DFT results

| Formula | Symmetry | Theory | Volume [Å³ per atom] | experimental value |
|---|---|---|---|---|
| LuFeO3 | R3c | r2SCAN+U | 11.6 | LuFeO3 (Pnma): volume 10.94 Å³/atom (diffraction) |